r²SCAN gives MgZn7S7Se (space group P3m1) (on the lattice of CdZn7S7Se) a calculated band gap of 2.27 eV. r²SCAN predicts that L12 lanthanum tristannide (remark: without LO-TO splitting) has a highest zone-center phonon frequency of 142 cm-1. SevenNet-l3i5+D3(BJ) (machine-learned potential) gives Sn2ScNaO6 (space group R3, #146) a formation energy of -2.21 eV/atom. PET-OMAD-S (machine-learned potential) gives LiSnNO (space group Pmmn) a bulk modulus of 105 GPa. PBEsol predicts that BeHgGeSe4 (space group I-4) has an elastic constant C13 of 36.36 GPa, an elastic constant C33 of 63.43 GPa, an elastic constant C44 of 32.71 GPa, a Poisson's ratio (Hill average) of 0.276, a longitudinal speed of sound in a polycrystal of 3.494 km/s and a transverse speed of sound in a polycrystal of 1.945 km/s. PBEsol gives Lu2Si2O7 (space group C2/m) a formation energy of -3.30 eV/atom. PBEsol predicts that Pd3CoTi8 (space group P4/mmm, #123) ((110) biaxial strain, ε = +2%) has a density of states within about 0.4 eV of the Fermi level of 0.847 states/eV per atom, a spin polarisation near the Fermi level of -0.54 %, an energy relative to the unstrained cell of 7.471 meV/atom and a mean in-plane stress, positive in tension of 4.184 GPa. PET-OMat-S (machine-learned potential) predicts that Ni5CoFe4Mn2 (space group Pmm2, #25) (remark: without LO-TO splitting) has a highest zone-center phonon frequency of 283 cm-1. PBEsol predicts that AgLiRb2Br2Cl2 (space group Pmm2, #25) has a density of 3.680 g/cm³, a mean distance to the nearest neighbour of 2.740 Å, a lattice constant a of 4.401 Å, a lattice constant b of 5.360 Å, a lattice constant c of 9.878 Å and a mean distance from the Rb site to its 14 nearest neighbours of 3.820 Å. r²SCAN gives W3VNb2 (space group P4/mmm, #123) a volume of 16.0 Å³/atom. r²SCAN predicts that scandium(III) selenide (Sc2Se3) (space group R-3, #148) has a formation energy of -1.96 eV/atom. r²SCAN predicts that full-Heusler GaMnCo2 ((001) plane strained biaxially by +3.6%, remaining dimensions unchanged) has a net magnetic moment of 1.16 μB/atom. As measured, unstrained GaMnCo2 (L21 full Heusler (Cu2MnAl type), Fm-3m) has a saturation moment per atom of 1.012 μB (magnetometry).